{"compound": "Cs2HgI", "space_group": "Cmcm", "system": "on the lattice of Cs2HgBr", "method": "HSE06 hybrid DFT", "calculated E_g [eV]": 0.00}
{"compound": "NaCuC2", "space_group": "P4/mmm", "method": "GW (G0W0@r²SCAN)", "calculated E_g [eV]": 2.04}
{"compound": "Ca2BrCl7", "space_group": "P1", "method": "optB88-vdW", "calculated E_g [eV]": 1.99}
{"compound": "CrCoPt2", "space_group": "P4/mmm", "method": "HSE06 hybrid DFT", "remark": "doubtful: the cell isn't fully relaxed", "calculated E_g [eV]": 0.00}
{"compound": "HfZrO4", "space_group": "I4_1/a", "method": "MN15", "calculated E_g [eV]": 7.73}
{"compound": "BaAu2P2", "space_group": "I4/mmm", "method": "HSE06 hybrid DFT", "calculated E_g [eV]": 0.00}
{"compound": "Bi2O2BrI", "space_group": "P4mm", "method": "r²SCAN+D3(BJ)", "calculated E_g [eV]": 1.88, "experiment": "Bi2O2BrI (alloy, P4/nmm): band gap 1.81 eV (diffuse-reflectance absorption edge)"}
{"compound": "SnHfO3", "space_group": "R3m", "method": "HSE06 hybrid DFT", "calculated E_g [eV]": 3.76}
{"compound": "Sb2O3", "space_group": "Fdd2", "method": "HISS", "calculated E_g [eV]": 4.38, "experiment": "Sb2O3 (senarmontite, Fd-3m): band gap 4.2 eV"}
{"compound": "8H-ZnS", "system": "biaxially strained by +0.8% in the (11-20) plane", "method": "HSE06 hybrid DFT", "calculated E_g [eV]": 3.31, "experiment": "unstrained ZnS (8H, P63mc): band gap 3.83 eV"}
{"compound": "ScIrPtSn", "space_group": "I-4m2", "method": "rev-vdW-DF2", "calculated E_g [eV]": 0.00}
{"compound": "HfWMo2Te8", "space_group": "C2", "method": "v2-sregTM", "calculated E_g [eV]": 0.00}
{"compound": "In3Al2P3As2", "space_group": "Imm2", "system": "biaxially strained by +2% in the (001) plane", "method": "r²SCANh", "calculated E_g [eV]": 1.71}
{"compound": "YSc4", "space_group": "I4/mmm", "method": "LDA (VWN)", "calculated E_g [eV]": 0.00}
{"compound": "InAl3P2As2", "space_group": "R3m", "system": "biaxially strained by +2% in the (0001) plane", "method": "HSE06 hybrid DFT", "calculated E_g [eV]": 2.08}
{"compound": "LaFCl2", "space_group": "P6_3/mmc", "method": "DFT-LDA", "calculated E_g [eV]": 4.03}